formula, space group, case, theory, remark, result, observed
Hg4SeTe3, Pm, -, PBEsol+D3, -, energy of formation -0.1 eV per atom, -
AgNiP, "I4/mmm, #139", -, r2SCAN+rVV10, -, density of states within about 0.2 eV of the Fermi level 0.588 states/eV per atom, -
Rh₂PtIn, "I4/mmm, #139", -, PET-MAD-S 1.6 (machine-learned potential), without LO-TO splitting, top optical phonon 220 cm⁻¹, -
Sr2Si2AsP3, C2, -, r²SCAN, -, hole mass (harmonic mean over directions) 0.395 m_e; highest zone-centre vibration of the computed cell 482.4 cm⁻¹; energy of mixing from SrSiAs2 and SrSiP2 in the I-42d structure 1.623 meV/atom, -
Sc₂NiAs, "Amm2, #38", -, PET-OMat-S (machine-learned potential), without LO-TO splitting, top optical phonon 250 cm⁻¹, -
KAg₂YCl₆, "R3̄, #148", -, r²SCAN, -, static permittivity 7, -
wurtzite InP, P63mc, -1.6% uniaxial strain along [11-20], r²SCAN, without LO-TO splitting, top optical phonon 334 cm⁻¹, "unstrained InP (zinc blende (B3), F-43m): highest zone-centre phonon = 306.9 cm⁻¹ (confocal micro-Raman)"
CdAl2SeTe3, P1, -, GGA-PBEsol, -, volume 30 Å³ per atom, -
SrCuN, P42/mmc, -, MACE-MPA-0 (machine-learned potential), -, volume 18 Å³ per atom, SrCuN (Pnma): volume = 17.92 Å³/atom (diffraction)
RbAg₂AuS₂, "C2/m, #12", +0.8% biaxial strain in the (010) plane, r²SCAN, -, calculated band gap 2.0 eV, -
CdHgZn₂Te₄, "P4̄2m, #111", -, HSE, -, calculated band gap 1.2 eV, -
GeSi₄, "C2/m, #12", -, r²SCAN, -, mean distance from Ge to its 4 nearest neighbours 2.398 Å, -